Simulation summary

monoclinic YNbO$_4$ [P2$_1$/c], uniaxially strained by -1.2% along [001] by revPBE => calculated direct band gap 2.133 eV [expt.: unstrained YNbO4 (monoclinic fergusonite, C2/c): band gap 4.55 eV (powder, UV-vis diffuse reflectance)]